Crystal; Space group; System; Functional; Remark; Result; observed
CdMgTe2; P3m1; In substituting for Cd, 11.1% In; DFT (PBE); doubtful; "net μ_spin per cell 0.496 μ_B; largest local magnetic moment (spin contribution) 0.108 μ_B"; -
Cr; Im3̄m, #229; -; r2SCAN+rVV10; -; calculated energy band gap 0.00 eV; band gap = 0 eV (a metal, no gap)